Relaxed structures from a DFT study of Re on Ge's site in GeSe (Pnma)

They can include metastable forms and reference structures, such as a clean host or a free molecule. Learned potentials proposed many of the starting structures, and made any amorphous part.

A periodic cell (Ge23ReSe24, charge +3), relaxed in r2SCAN+rVV10 with forces of up to 0.16 eV/Å left:
48
Lattice="0 -3.7969 -9.0978 0 -11.3908 0 -10.9665 0 -4.5489" pbc="T T T"
Ge -9.717 -10.336 -13.121
Ge -9.745 -6.672 -13.125
Re -10.416 -14.151 -12.8
Se -9.582 -12.287 -11.456
Se -9.589 -4.723 -11.453
Se -9.322 -8.495 -11.426
Ge -7.107 -12.384 -10.943
Ge -6.816 -8.498 -10.931
Ge -7.091 -4.65 -10.941
Ge -1.277 -8.535 -9.467
Se -7.098 -10.466 -9.278
Se -7.108 -6.581 -9.226
Se -7.179 -2.811 -9.226
Se -3.574 -12.439 -9.011
Se -3.778 -8.549 -9.01
Se -3.471 -4.713 -9.036
Ge -9.581 -10.41 -8.751
Ge -9.568 -6.582 -8.634
Ge -9.649 -2.926 -8.603
Ge -4.104 -10.499 -7.373
Ge -4.067 -6.591 -7.38
Ge -3.985 -2.912 -7.392
Se -9.398 -12.344 -7.06
Se -9.417 -8.505 -7.017
Se -9.219 -4.756 -6.914
Se -1.666 -10.397 -6.675
Se -1.632 -6.72 -6.732
Se -1.425 -2.865 -6.749
Ge -7.039 -12.249 -6.179
Ge -6.771 -4.744 -6.21
Ge -7.053 -8.652 -6.105
Ge -0.982 -4.868 -5.168
Ge -1.344 -12.229 -5.004
Ge -1.404 -8.533 -4.944
Se -7.226 -6.659 -4.551
Se -7.259 -2.815 -4.587
Se -3.811 -12.425 -4.535
Se -8.033 -10.489 -4.55
Se -3.889 -8.535 -4.476
Se -3.438 -4.774 -4.28
Ge -4.205 -10.506 -2.868
Ge -4.047 -6.672 -2.691
Ge -3.957 -2.838 -2.714
Se -1.694 -10.435 -2.418
Se -1.48 -2.781 -2.071
Se -1.555 -6.727 -2.026
Ge -1.143 -8.783 -0.575
Ge -1.02 -0.688 -0.647

A periodic cell (Ge23ReSe24, charge +3, atomic moments summing to 1.8 μB), relaxed in r2SCAN+rVV10 with forces of up to 0.10 eV/Å left:
48
Lattice="0 -3.7969 -9.0978 0 -11.3908 0 -10.9665 0 -4.5489" pbc="T T T"
Se -9.37 -12.45 -11.927
Se -9.371 -4.498 -11.904
Se -9.294 -8.505 -11.533
Ge -7.001 -12.336 -10.83
Ge -6.847 -8.503 -10.833
Ge -6.939 -4.588 -10.744
Ge -1.35 -12.43 -9.576
Ge -1.337 -8.626 -9.537
Ge -1.449 -4.786 -9.504
Se -7.315 -10.43 -9.187
Se -3.826 -12.41 -9.058
Se -7.201 -6.578 -9.14
Se -7.566 -2.734 -9.131
Se -3.814 -8.62 -9.024
Se -3.924 -4.818 -9.028
Ge -9.734 -10.425 -8.452
Ge -9.652 -6.593 -8.531
Ge -10.126 -2.93 -8.347
Ge -4.133 -10.535 -7.376
Ge -4.258 -2.892 -7.391
Ge -4.127 -6.739 -7.337
Se -1.676 -10.495 -6.767
Se -1.626 -6.667 -6.752
Se -9.283 -4.763 -6.829
Se -1.807 -2.854 -6.779
Se -9.25 -8.646 -6.671
Se -9.302 -12.115 -6.541
Ge -6.655 -8.347 -6.367
Ge -6.741 -12.378 -6.345
Ge -6.729 -4.629 -6.329
Ge -1.309 -4.714 -5.165
Ge -1.374 -12.366 -5.1
Ge -1.31 -8.587 -5.075
Se -6.871 -10.367 -4.713
Se -7.03 -6.535 -4.65
Re -9.235 -10.379 -4.616
Se -7.084 -2.802 -4.615
Se -3.805 -12.389 -4.451
Se -3.763 -8.628 -4.449
Se -3.691 -4.825 -4.438
Ge -9.554 -6.509 -4.222
Ge -9.602 -2.878 -4.167
Ge -4.089 -6.74 -2.771
Ge -4.132 -2.933 -2.821
Ge -4.117 -10.509 -2.736
Se -1.664 -10.528 -2.167
Se -1.613 -6.715 -2.142
Se -1.672 -2.908 -2.101

A periodic cell (Ge23ReSe24, charge +1, atomic moments summing to 1.7 μB), relaxed in r2SCAN+rVV10 with forces of up to 0.11 eV/Å left:
48
Lattice="0 -3.7969 -9.0978 0 -11.3908 0 -10.9665 0 -4.5489" pbc="T T T"
Ge -9.698 -10.411 -13.068
Ge -9.709 -6.647 -13.081
Re -10.436 -14.227 -12.784
Se -9.522 -12.347 -11.416
Se -9.283 -8.519 -11.41
Se -9.485 -4.724 -11.425
Ge -6.965 -12.37 -10.975
Ge -6.939 -4.618 -10.989
Ge -6.78 -8.496 -10.918
Ge -1.208 -8.557 -9.545
Se -7.112 -10.46 -9.278
Se -7.059 -6.541 -9.269
Se -7.102 -2.808 -9.222
Se -3.526 -12.424 -9.03
Se -3.709 -8.578 -9.029
Se -3.519 -4.731 -9.029
Ge -9.57 -10.411 -8.718
Ge -9.534 -6.574 -8.721
Ge -9.562 -2.88 -8.675
Ge -4.075 -10.511 -7.388
Ge -4.079 -6.663 -7.387
Ge -4.03 -2.885 -7.408
Se -9.344 -12.349 -7.062
Se -9.345 -8.483 -7.055
Se -9.261 -4.736 -6.958
Se -1.627 -10.41 -6.722
Se -1.65 -6.668 -6.7
Se -1.516 -2.877 -6.693
Ge -7.029 -12.167 -6.153
Ge -7.024 -8.627 -6.154
Ge -6.844 -4.705 -6.241
Ge -1.254 -12.256 -5.039
Ge -1.373 -8.544 -4.989
Ge -1.228 -4.848 -4.977
Se -8.012 -10.414 -4.577
Se -7.245 -6.623 -4.585
Se -7.262 -2.789 -4.584
Se -3.753 -12.432 -4.545
Se -3.86 -8.546 -4.495
Se -3.682 -4.774 -4.351
Ge -4.145 -10.515 -2.879
Ge -4.051 -6.718 -2.697
Ge -3.995 -2.831 -2.718
Se -1.631 -10.475 -2.396
Se -1.532 -6.737 -2.091
Se -1.478 -2.781 -2.098
Ge -1.091 -8.816 -0.597
Ge -1.089 -0.731 -0.575

A periodic cell (Ge23ReSe24, charge -1), relaxed in r2SCAN+rVV10 with forces of up to 0.29 eV/Å left:
48
Lattice="0 -3.7969 -9.0978 0 -11.3908 0 -10.9665 0 -4.5489" pbc="T T T"
Ge -9.79 -10.451 -13.061
Ge -9.82 -6.62 -13.054
Re -10.482 -14.254 -12.735
Se -9.557 -12.329 -11.381
Se -9.336 -8.539 -11.435
Se -9.506 -4.775 -11.367
Ge -6.986 -12.366 -11.09
Ge -6.941 -4.664 -11.117
Ge -6.822 -8.514 -10.986
Se -7.1 -10.471 -9.341
Se -7.055 -6.565 -9.341
Se -7.06 -2.835 -9.346
Se -3.645 -8.552 -9.01
Se -3.4 -4.687 -8.997
Se -3.433 -12.418 -8.949
Ge -9.557 -10.434 -8.772
Ge -9.526 -6.608 -8.799
Ge -9.502 -2.887 -8.791
Ge -4.004 -10.489 -7.358
Ge -3.987 -6.615 -7.381
Ge -3.946 -2.887 -7.325
Se -9.304 -12.388 -7.132
Se -9.32 -8.506 -7.098
Se -9.253 -4.753 -7.061
Se -1.604 -10.399 -6.645
Se -1.606 -6.639 -6.613
Se -1.475 -2.857 -6.568
Ge -6.873 -4.726 -6.262
Ge -7.04 -12.166 -6.148
Ge -7.053 -8.686 -6.138
Ge -1.299 -12.262 -4.924
Ge -1.396 -8.526 -4.909
Ge -1.297 -4.821 -4.791
Se -7.333 -6.64 -4.615
Se -7.365 -2.813 -4.629
Se -3.805 -12.404 -4.52
Se -8.062 -10.445 -4.542
Se -3.894 -8.534 -4.49
Se -3.797 -4.746 -4.407
Ge -4.149 -10.487 -2.827
Ge -4.047 -6.683 -2.709
Ge -3.974 -2.836 -2.694
Se -1.65 -10.415 -2.388
Se -1.483 -2.775 -2.188
Se -1.557 -6.72 -2.143
Ge -1.187 -4.739 -0.604
Ge -0.943 -0.528 -0.493
Ge -1.001 -8.981 -0.426

A periodic cell (Ge23ReSe24, charge -3), relaxed in r2SCAN+rVV10 with forces of up to 0.16 eV/Å left:
48
Lattice="0 -3.7969 -9.0978 0 -11.3908 0 -10.9665 0 -4.5489" pbc="T T T"
Se -9.427 -12.526 -11.822
Se -9.465 -4.556 -11.783
Se -9.542 -8.526 -11.541
Ge -6.99 -12.361 -11.023
Ge -7.055 -8.449 -11.037
Ge -7.03 -4.652 -10.871
Se -7.239 -10.411 -9.388
Se -7.291 -6.596 -9.226
Se -7.374 -2.748 -9.188
Se -3.882 -8.572 -9.134
Se -3.779 -4.726 -9.062
Se -3.737 -12.41 -9.033
Ge -9.621 -10.447 -8.57
Ge -9.718 -6.69 -8.43
Ge -9.77 -2.696 -8.325
Ge -4.218 -10.527 -7.512
Ge -4.184 -6.604 -7.463
Ge -4.353 -2.886 -7.471
Se -9.049 -8.774 -6.777
Se -9.321 -4.724 -6.84
Se -8.948 -12.069 -6.743
Se -1.823 -10.469 -6.695
Se -1.794 -6.666 -6.665
Se -1.927 -2.896 -6.603
Ge -6.749 -4.681 -6.224
Ge -6.16 -12.289 -6.048
Ge -6.144 -8.508 -6.002
Ge -1.502 -12.387 -5.034
Ge -1.494 -8.557 -5.036
Ge -1.566 -4.739 -4.747
Re -9.482 -10.459 -4.645
Se -7.141 -6.592 -4.555
Se -7.146 -2.808 -4.565
Se -6.956 -10.412 -4.523
Se -4.067 -4.827 -4.541
Se -3.966 -8.634 -4.37
Se -3.962 -12.352 -4.348
Ge -9.701 -6.676 -4.171
Ge -9.742 -2.783 -4.155
Ge -4.256 -2.988 -2.762
Ge -4.206 -6.673 -2.731
Ge -4.114 -10.526 -2.5
Se -1.607 -10.483 -2.363
Se -1.755 -6.661 -2.367
Se -1.802 -2.926 -2.389
Ge -1.421 -4.771 -0.752
Ge -0.577 -9.072 -0.433
Ge -0.564 -0.454 -0.413

A periodic cell (Ge23ReSe24, charge -2, atomic moments summing to 0.8 μB), relaxed in r2SCAN+rVV10:
48
Lattice="0 -3.7969 -9.0978 0 -11.3908 0 -10.9665 0 -4.5489" pbc="T T T"
Ge -9.872 -10.441 -13.036
Ge -9.86 -6.612 -12.985
Re -10.442 -14.31 -12.647
Se -9.54 -12.331 -11.361
Se -9.34 -8.568 -11.395
Se -9.418 -4.828 -11.267
Ge -6.967 -12.373 -11.077
Ge -6.868 -4.733 -11.045
Ge -6.813 -8.539 -10.95
Se -7.091 -10.492 -9.311
Se -7.03 -6.626 -9.257
Se -7.05 -2.847 -9.333
Se -3.316 -12.374 -9.011
Se -3.662 -8.537 -9.018
Se -3.362 -4.67 -8.997
Ge -9.566 -10.46 -8.767
Ge -9.525 -6.615 -8.836
Ge -9.51 -2.874 -8.799
Ge -3.987 -10.533 -7.414
Ge -3.944 -6.598 -7.367
Ge -3.897 -2.805 -7.376
Se -9.311 -12.399 -7.116
Se -9.341 -8.531 -7.085
Se -9.314 -4.754 -7.078
Se -1.603 -10.395 -6.624
Se -1.585 -6.625 -6.577
Se -1.472 -2.884 -6.506
Ge -6.928 -4.744 -6.28
Ge -7.038 -12.186 -6.126
Ge -7.082 -8.721 -6.11
Ge -1.319 -12.272 -4.895
Ge -1.424 -8.514 -4.895
Se -7.405 -6.653 -4.633
Ge -1.399 -4.822 -4.63
Se -7.397 -2.839 -4.629
Se -3.836 -12.353 -4.524
Se -8.05 -10.502 -4.477
Se -3.932 -8.565 -4.509
Se -3.918 -4.705 -4.543
Ge -4.085 -10.467 -2.766
Ge -4.172 -6.64 -2.829
Ge -4.059 -2.842 -2.778
Se -1.584 -10.369 -2.38
Se -1.725 -6.622 -2.343
Se -1.587 -2.807 -2.294
Ge -1.257 -4.756 -0.732
Ge -0.714 -8.882 -0.359
Ge -0.927 -0.402 -0.446

A periodic cell (Ge23ReSe24, atomic moments summing to 0.9 μB), relaxed in r2SCAN+rVV10:
48
Lattice="0 -3.7969 -9.0978 0 -11.3908 0 -10.9665 0 -4.5489" pbc="T T T"
Ge -9.716 -10.399 -13.088
Ge -9.712 -6.621 -13.082
Re -10.534 -14.208 -12.751
Se -9.575 -12.319 -11.418
Se -9.298 -8.511 -11.423
Se -9.491 -4.744 -11.401
Ge -6.939 -4.615 -11.056
Ge -7.018 -12.363 -11.017
Ge -6.799 -8.492 -10.922
Ge -1.218 -8.575 -9.578
Se -7.114 -10.467 -9.288
Se -7.059 -6.523 -9.298
Se -7.111 -2.81 -9.269
Se -3.472 -12.447 -9.002
Se -3.717 -8.57 -9.016
Se -3.502 -4.713 -9.008
Ge -9.526 -6.563 -8.751
Ge -9.569 -10.388 -8.714
Ge -9.56 -2.866 -8.71
Ge -4.065 -10.521 -7.392
Ge -4.058 -6.647 -7.369
Ge -4.028 -2.881 -7.371
Se -9.335 -12.35 -7.076
Se -9.317 -8.467 -7.066
Se -9.249 -4.722 -6.993
Se -1.639 -10.415 -6.699
Se -1.638 -6.664 -6.673
Se -1.529 -2.925 -6.624
Ge -6.844 -4.713 -6.251
Ge -7.038 -12.134 -6.139
Ge -7.025 -8.657 -6.148
Ge -1.303 -12.274 -5.007
Ge -1.385 -8.541 -4.974
Ge -1.25 -4.875 -4.882
Se -7.258 -6.63 -4.584
Se -7.265 -2.792 -4.598
Se -3.797 -12.429 -4.532
Se -8.061 -10.414 -4.547
Se -3.872 -8.538 -4.493
Se -3.724 -4.764 -4.354
Ge -4.154 -10.503 -2.865
Ge -4.023 -6.707 -2.679
Ge -3.989 -2.837 -2.691
Se -1.636 -10.476 -2.421
Se -1.534 -6.731 -2.098
Se -1.472 -2.772 -2.092
Ge -1.068 -0.676 -0.568
Ge -1.028 -8.967 -0.513

A periodic cell (Ge23ReSe24, charge +2, atomic moments summing to 1 μB), relaxed in r2SCAN+rVV10:
48
Lattice="0 -3.7969 -9.0978 0 -11.3908 0 -10.9665 0 -4.5489" pbc="T T T"
Ge -9.795 -10.423 -13.024
Ge -9.799 -6.664 -13.034
Re -10.439 -14.246 -12.766
Se -9.519 -12.375 -11.401
Se -9.318 -8.536 -11.379
Se -9.497 -4.719 -11.403
Ge -6.972 -12.359 -11.011
Ge -6.806 -8.491 -10.968
Ge -6.966 -4.62 -11.032
Ge -1.208 -8.548 -9.542
Se -7.067 -10.452 -9.311
Se -7.021 -6.532 -9.311
Se -7.067 -2.813 -9.276
Se -3.515 -12.409 -9.017
Se -3.691 -8.561 -9.025
Se -3.511 -4.722 -9.031
Ge -9.528 -10.429 -8.745
Ge -9.488 -6.588 -8.738
Ge -9.526 -2.893 -8.681
Ge -4.063 -10.492 -7.386
Ge -4.077 -6.642 -7.387
Ge -4.044 -2.878 -7.406
Se -9.313 -12.355 -7.077
Se -9.315 -8.499 -7.089
Se -9.233 -4.747 -6.988
Se -1.62 -10.412 -6.696
Se -1.644 -6.641 -6.693
Se -1.528 -2.863 -6.703
Ge -6.823 -4.729 -6.199
Ge -6.995 -12.225 -6.136
Ge -7.009 -8.635 -6.129
Ge -1.264 -12.256 -5.012
Ge -1.351 -8.52 -4.984
Ge -1.245 -4.815 -4.967
Se -8.016 -10.443 -4.592
Se -7.325 -6.64 -4.575
Se -7.334 -2.818 -4.568
Se -3.76 -12.413 -4.535
Se -3.834 -8.546 -4.493
Se -3.69 -4.768 -4.343
Ge -4.148 -10.5 -2.872
Ge -4.037 -6.721 -2.697
Ge -3.992 -2.824 -2.712
Se -1.637 -10.459 -2.392
Se -1.528 -6.711 -2.1
Se -1.484 -2.785 -2.099
Ge -1.091 -8.792 -0.593
Ge -1.089 -0.725 -0.574

A periodic cell (Ge23ReSe24, charge -3), relaxed in r2SCAN+rVV10:
48
Lattice="0 -3.7969 -9.0978 0 -11.3908 0 -10.9665 0 -4.5489" pbc="T T T"
Ge -10.196 -10.305 -13.034
Ge -9.737 -6.639 -12.912
Re -10.429 -14.387 -12.634
Se -9.562 -12.322 -11.395
Se -9.205 -8.509 -11.247
Se -9.29 -4.828 -11.225
Ge -6.998 -12.338 -11.129
Ge -6.748 -4.739 -10.947
Ge -6.712 -8.515 -10.822
Ge -0.474 -12.582 -9.293
Se -7.06 -10.526 -9.27
Se -7.016 -2.796 -9.324
Se -6.942 -6.6 -9.117
Se -3.198 -12.376 -9.036
Se -3.695 -8.553 -9.016
Se -3.359 -4.674 -9.024
Ge -9.485 -6.605 -8.923
Ge -9.552 -10.472 -8.803
Ge -9.487 -2.859 -8.817
Ge -3.94 -10.587 -7.443
Ge -3.909 -6.587 -7.361
Ge -3.864 -2.794 -7.403
Se -9.325 -12.404 -7.118
Se -9.389 -8.549 -7.133
Se -9.346 -4.72 -7.087
Se -1.552 -10.411 -6.612
Se -1.542 -6.645 -6.601
Se -1.455 -2.934 -6.497
Ge -6.979 -4.8 -6.29
Ge -7.047 -12.187 -6.139
Ge -7.15 -8.7 -6.115
Ge -1.417 -8.506 -4.901
Ge -1.312 -12.326 -4.842
Se -7.612 -6.661 -4.675
Se -3.863 -12.351 -4.587
Se -3.935 -8.59 -4.571
Ge -1.414 -4.844 -4.607
Se -3.949 -4.731 -4.621
Se -7.317 -2.844 -4.621
Se -8.044 -10.521 -4.479
Ge -4.246 -6.661 -2.913
Ge -4.123 -2.859 -2.87
Ge -4.057 -10.479 -2.795
Se -1.58 -10.357 -2.409
Se -1.818 -6.643 -2.369
Se -1.647 -2.816 -2.394
Ge -1.326 -4.759 -0.806
Ge -0.918 -0.341 -0.469

A periodic cell (Ge23ReSe24, charge +1, net moment 2 μB), relaxed in HSE06:
48
Lattice="0 -3.7969 -9.0978 0 -11.3908 0 -10.9665 0 -4.5489" pbc="T T T"
Ge -9.719 -10.42 -13.061
Ge -9.74 -6.636 -13.058
Re -10.454 -14.227 -12.803
Se -9.54 -12.351 -11.416
Se -9.312 -8.523 -11.416
Se -9.513 -4.714 -11.409
Ge -7.008 -12.364 -10.981
Ge -6.979 -4.615 -11
Ge -6.812 -8.494 -10.924
Ge -1.202 -8.553 -9.527
Se -7.14 -10.453 -9.282
Se -7.076 -6.539 -9.278
Se -7.147 -2.809 -9.229
Se -3.51 -12.426 -9.026
Se -3.687 -8.572 -9.04
Se -3.471 -4.736 -9.041
Ge -9.586 -10.402 -8.719
Ge -9.533 -6.582 -8.717
Ge -9.589 -2.878 -8.672
Ge -4.052 -10.503 -7.389
Ge -4.046 -6.653 -7.394
Ge -4.015 -2.9 -7.419
Se -9.365 -12.347 -7.061
Se -9.355 -8.487 -7.045
Se -9.265 -4.741 -6.968
Se -1.618 -10.412 -6.722
Se -1.62 -6.669 -6.713
Se -1.521 -2.869 -6.707
Ge -6.87 -4.702 -6.23
Ge -7.062 -12.168 -6.144
Ge -7.047 -8.639 -6.13
Ge -1.226 -12.259 -5.04
Ge -1.35 -8.543 -4.998
Ge -1.183 -4.843 -4.995
Se -8.031 -10.422 -4.559
Se -7.279 -6.629 -4.577
Se -7.31 -2.787 -4.581
Se -3.712 -12.435 -4.542
Se -3.827 -8.558 -4.495
Se -3.635 -4.776 -4.349
Ge -4.103 -10.525 -2.88
Ge -4.025 -6.722 -2.711
Ge -3.951 -2.841 -2.714
Se -1.599 -10.461 -2.394
Se -1.513 -6.74 -2.066
Se -1.445 -2.781 -2.084
Ge -1.11 -8.796 -0.593
Ge -1.071 -0.729 -0.597

A periodic cell (Ge23ReSe24, charge -1), relaxed in HSE06 with forces of up to 0.13 eV/Å left:
48
Lattice="0 -3.7969 -9.0978 0 -11.3908 0 -10.9665 0 -4.5489" pbc="T T T"
Ge -9.788 -10.458 -13.048
Ge -9.808 -6.61 -13.042
Re -10.519 -14.242 -12.74
Se -9.57 -12.339 -11.376
Se -9.335 -8.536 -11.432
Se -9.529 -4.752 -11.367
Ge -7.024 -12.365 -11.088
Ge -6.982 -4.655 -11.122
Ge -6.833 -8.51 -10.976
Se -7.094 -2.837 -9.35
Se -7.121 -10.471 -9.341
Se -7.077 -6.552 -9.349
Se -3.407 -12.42 -8.954
Se -3.633 -8.55 -9.018
Se -3.368 -4.695 -8.996
Ge -9.567 -10.425 -8.767
Ge -9.53 -6.599 -8.789
Ge -9.524 -2.879 -8.782
Ge -3.987 -10.488 -7.365
Ge -3.971 -6.619 -7.382
Ge -3.909 -2.893 -7.329
Se -9.316 -12.378 -7.133
Se -9.327 -8.502 -7.1
Se -9.257 -4.741 -7.057
Se -1.594 -10.4 -6.65
Se -1.595 -6.645 -6.619
Se -1.467 -2.879 -6.564
Ge -6.888 -4.726 -6.248
Ge -7.067 -12.147 -6.128
Ge -7.074 -8.698 -6.122
Ge -1.276 -12.273 -4.941
Ge -1.375 -8.529 -4.921
Ge -1.277 -4.832 -4.805
Se -7.346 -6.646 -4.604
Se -7.371 -2.81 -4.617
Se -3.771 -12.403 -4.521
Se -8.116 -10.441 -4.539
Se -3.864 -8.54 -4.491
Se -3.764 -4.75 -4.403
Ge -4.131 -10.493 -2.838
Ge -4.027 -6.685 -2.716
Ge -3.95 -2.838 -2.702
Se -1.639 -10.423 -2.393
Se -1.471 -2.772 -2.174
Se -1.555 -6.725 -2.145
Ge -1.184 -4.749 -0.599
Ge -0.943 -0.543 -0.506
Ge -1.003 -8.973 -0.449

A periodic cell (Ge23ReSe24, charge -2, net moment 1 μB), relaxed in HSE06:
48
Lattice="0 -3.7969 -9.0978 0 -11.3908 0 -10.9665 0 -4.5489" pbc="T T T"
Ge -9.848 -10.437 -13.02
Ge -9.85 -6.61 -12.985
Re -10.454 -14.315 -12.639
Se -9.554 -12.334 -11.357
Se -9.331 -8.558 -11.388
Se -9.437 -4.829 -11.263
Ge -7.005 -12.375 -11.076
Ge -6.904 -4.722 -11.052
Ge -6.817 -8.539 -10.937
Se -7.116 -10.493 -9.311
Se -7.052 -6.614 -9.266
Se -7.085 -2.848 -9.336
Se -3.285 -12.388 -9.005
Se -3.654 -8.537 -9.024
Se -3.343 -4.667 -8.999
Ge -9.582 -10.453 -8.76
Ge -9.533 -6.615 -8.824
Ge -9.533 -2.877 -8.795
Ge -3.967 -10.537 -7.42
Ge -3.92 -6.596 -7.374
Ge -3.874 -2.811 -7.371
Se -9.321 -12.397 -7.118
Se -9.348 -8.532 -7.084
Se -9.309 -4.754 -7.076
Se -1.593 -10.394 -6.627
Se -1.574 -6.63 -6.569
Se -1.468 -2.886 -6.519
Ge -6.935 -4.744 -6.264
Ge -7.064 -12.176 -6.111
Ge -7.103 -8.734 -6.098
Ge -1.301 -12.28 -4.913
Ge -1.416 -8.523 -4.895
Se -7.4 -6.659 -4.621
Ge -1.388 -4.824 -4.646
Se -3.906 -4.703 -4.554
Se -7.402 -2.838 -4.616
Se -3.808 -12.353 -4.524
Se -8.078 -10.496 -4.473
Se -3.914 -8.565 -4.511
Ge -4.064 -10.467 -2.779
Ge -4.158 -6.632 -2.843
Ge -4.039 -2.845 -2.788
Se -1.574 -10.371 -2.378
Se -1.721 -6.63 -2.353
Se -1.582 -2.793 -2.29
Ge -1.264 -4.756 -0.752
Ge -0.716 -8.889 -0.364
Ge -0.936 -0.391 -0.444

A periodic cell (Ge23ReSe24, net moment 1 μB), relaxed in HSE06 with forces of up to 0.11 eV/Å left:
48
Lattice="0 -3.7969 -9.0978 0 -11.3908 0 -10.9665 0 -4.5489" pbc="T T T"
Ge -9.729 -10.421 -13.076
Ge -9.735 -6.612 -13.056
Re -10.531 -14.212 -12.769
Se -9.579 -12.326 -11.411
Se -9.307 -8.524 -11.432
Se -9.506 -4.726 -11.397
Ge -6.972 -4.619 -11.076
Ge -7.043 -12.364 -11.041
Ge -6.811 -8.5 -10.947
Ge -1.189 -8.571 -9.571
Se -7.14 -10.462 -9.313
Se -7.063 -6.533 -9.328
Se -7.142 -2.814 -9.295
Se -3.448 -12.449 -9.001
Se -3.673 -8.575 -9.036
Se -3.45 -4.719 -9.031
Ge -9.514 -6.577 -8.766
Ge -9.575 -10.393 -8.727
Ge -9.567 -2.876 -8.714
Ge -4.039 -10.517 -7.396
Ge -4.014 -6.644 -7.394
Ge -3.993 -2.895 -7.387
Se -9.346 -12.355 -7.085
Se -9.315 -8.475 -7.078
Se -9.247 -4.741 -7.009
Se -1.622 -10.418 -6.702
Se -1.605 -6.668 -6.683
Se -1.528 -2.915 -6.645
Ge -6.863 -4.721 -6.235
Ge -7.065 -12.135 -6.13
Ge -7.043 -8.674 -6.131
Ge -1.26 -12.278 -5.013
Ge -1.357 -8.549 -4.982
Ge -1.202 -4.862 -4.915
Se -7.29 -6.643 -4.585
Se -7.307 -2.789 -4.599
Se -3.748 -12.441 -4.537
Se -8.076 -10.416 -4.544
Se -3.834 -8.545 -4.491
Se -3.666 -4.777 -4.346
Ge -4.108 -10.517 -2.876
Ge -3.983 -6.718 -2.684
Ge -3.936 -2.844 -2.694
Se -1.608 -10.462 -2.431
Se -1.486 -6.766 -2.066
Se -1.433 -2.771 -2.095
Ge -1.048 -0.669 -0.599
Ge -1.031 -8.938 -0.523

A periodic cell (Ge23ReSe24, charge +3, net moment 2 μB), relaxed in HSE06 with forces of up to 0.12 eV/Å left:
48
Lattice="0 -3.7969 -9.0978 0 -11.3908 0 -10.9665 0 -4.5489" pbc="T T T"
Se -9.344 -12.448 -11.909
Se -9.368 -4.518 -11.885
Se -9.294 -8.494 -11.556
Ge -7.007 -12.353 -10.823
Ge -6.871 -8.504 -10.816
Ge -6.962 -4.593 -10.725
Ge -1.355 -12.432 -9.576
Ge -1.33 -8.619 -9.537
Ge -1.444 -4.772 -9.522
Se -7.361 -10.434 -9.189
Se -3.835 -12.412 -9.063
Se -7.254 -6.582 -9.128
Se -7.604 -2.745 -9.106
Se -3.81 -8.613 -9.027
Se -3.924 -4.811 -9.042
Ge -9.696 -6.587 -8.496
Ge -9.752 -10.426 -8.414
Ge -10.129 -2.952 -8.352
Ge -4.147 -10.525 -7.383
Ge -4.246 -2.898 -7.401
Ge -4.127 -6.72 -7.348
Se -1.691 -10.491 -6.789
Se -1.641 -6.657 -6.772
Se -9.288 -4.759 -6.809
Se -1.8 -2.854 -6.794
Se -9.245 -8.658 -6.632
Se -9.286 -12.118 -6.525
Ge -6.735 -12.363 -6.334
Ge -6.645 -8.377 -6.332
Ge -6.726 -4.63 -6.345
Ge -1.304 -4.716 -5.187
Ge -1.374 -12.363 -5.125
Ge -1.311 -8.59 -5.104
Se -6.861 -10.386 -4.68
Se -7.021 -6.528 -4.654
Re -9.238 -10.381 -4.607
Se -7.068 -2.8 -4.627
Se -3.781 -12.4 -4.459
Se -3.743 -8.614 -4.457
Se -3.674 -4.818 -4.453
Ge -9.54 -6.525 -4.232
Ge -9.583 -2.863 -4.192
Ge -4.107 -10.508 -2.765
Ge -4.064 -6.728 -2.776
Ge -4.112 -2.934 -2.818
Se -1.663 -10.517 -2.165
Se -1.601 -6.714 -2.138
Se -1.658 -2.902 -2.105

A periodic cell (Ge23ReSe24, charge -3), relaxed in HSE06:
48
Lattice="0 -3.7969 -9.0978 0 -11.3908 0 -10.9665 0 -4.5489" pbc="T T T"
Se -9.42 -12.53 -11.836
Se -9.455 -4.54 -11.795
Se -9.518 -8.522 -11.539
Ge -6.994 -12.361 -11.019
Ge -7.045 -8.447 -11.012
Ge -7.03 -4.641 -10.87
Se -7.266 -10.416 -9.391
Se -7.319 -6.583 -9.224
Se -7.38 -2.743 -9.181
Se -3.874 -8.579 -9.139
Se -3.805 -4.731 -9.064
Se -3.745 -12.415 -9.035
Ge -9.636 -10.436 -8.548
Ge -9.725 -6.696 -8.4
Ge -9.763 -2.68 -8.297
Ge -4.222 -10.533 -7.526
Ge -4.184 -6.604 -7.474
Ge -4.356 -2.89 -7.478
Se -9.046 -8.775 -6.76
Se -9.319 -4.72 -6.818
Se -8.939 -12.049 -6.726
Se -1.84 -10.473 -6.701
Se -1.801 -6.676 -6.669
Se -1.939 -2.897 -6.621
Ge -6.757 -4.686 -6.22
Ge -6.187 -12.291 -6.038
Ge -6.153 -8.51 -5.979
Ge -1.515 -12.391 -5.046
Ge -1.507 -8.567 -5.046
Ge -1.571 -4.742 -4.781
Re -9.481 -10.456 -4.657
Se -4.06 -4.832 -4.55
Se -7.134 -2.818 -4.555
Se -6.957 -10.416 -4.515
Se -7.123 -6.582 -4.537
Se -3.964 -12.357 -4.358
Se -3.972 -8.639 -4.368
Ge -9.669 -6.672 -4.167
Ge -9.712 -2.777 -4.144
Ge -4.239 -2.989 -2.77
Ge -4.209 -6.671 -2.739
Ge -4.097 -10.529 -2.519
Se -1.593 -10.49 -2.354
Se -1.767 -6.667 -2.385
Se -1.795 -2.927 -2.406
Ge -1.427 -4.778 -0.782
Ge -0.554 -9.071 -0.439
Ge -0.553 -0.445 -0.4
